Simulation summary

InS (Pnma)
functional: DFT (PBEsol)
V/N: 23.3 A^3/atom
experimental value: volume = 23.28 Å³/atom (diffraction)

ordered Hf0.5Zr0.5Cl4 (P2), P = 4 GPa
functional: PBE+D3(BJ)
V/N: 23.0 A^3/atom

bcc elemental iron, biaxially strained by +2% in the (001) plane
functional: MEAM (force field)
V/N: 12.0 A^3/atom
experimental value: unstrained Fe (Im-3m): volume = 11.78 Å³/atom (298 K, diffraction)

ordered PbS0.2Te0.8 (I4/mmm), biaxially strained by -1.5% in the (001) plane
functional: DFT (PBE)
V/N: 33.0 A^3/atom

In2BAlN4 (I-4), biaxially strained by +1% in the (001) plane
functional: PBE+D4
V/N: 11.3 A^3/atom

lonsdaleite (C) (P63/mmc)
functional: GFN1-xTB (tight binding)
V/N: 5.6 A^3/atom
experimental value: volume = 5.66 Å³/atom (diffraction)

Ni3Y (Pm-3m)
functional: DFT-LDA
V/N: 13.1 A^3/atom
experimental value: Ni3Y (R-3m): volume = 14.57 Å³/atom (diffraction)

tungsten mononitride (WN) (P63mc)
functional: PW91
V/N: 11.9 A^3/atom
experimental value: WN (P-6m2): volume = 10.23 Å³/atom (diffraction)

Li7Ge2 (Cmmm)
functional: DFT (PBE)
V/N: 15.2 A^3/atom

Cd4S2TeSe (Pmm2), Pm atomic arrangement with 62% mixed pairs
functional: Stillinger-Weber (force field)
V/N: 27.6 A^3/atom

ordered CdS0.5Se0.5 (P3m1), biaxially strained by -1.2% in the (0001) plane
functional: DFT (PBE)
V/N: 27.5 A^3/atom

VTiSi4 (Amm2), biaxially strained by +1.2% in the (010) plane
functional: SevenNet-l3i5 (machine-learned potential)
V/N: 13.9 A^3/atom